DFT results

Formula, Space group, Theory, Result, expt.
V5Si3, "I4/mcm, no. 140", MS2, V/N 12.8 A^3/atom, volume 13.21 Å³/atom (diffraction)
rock-salt EuSe, Fm-3m, HSE06+D3, G_iso 34.4 GPa; isotropic Young's modulus 83.7 GPa; isotropic Poisson ratio ν 0.216; elastic stiffness constant C11 131 GPa; elastic stiffness constant C12 8.1 GPa; elastic stiffness constant C13 8.1 GPa, "C11 116 GPa (cubic, 77 K), C12 12 GPa (cubic, 77 K)"
Y5Pb3, P63/mcm, LAK, a-axis length 9.173 Å; c lattice constant 6.764 Å, -
Ce7Ni3, P63mc, DFT (PBE), V/N 23.7 A^3/atom, -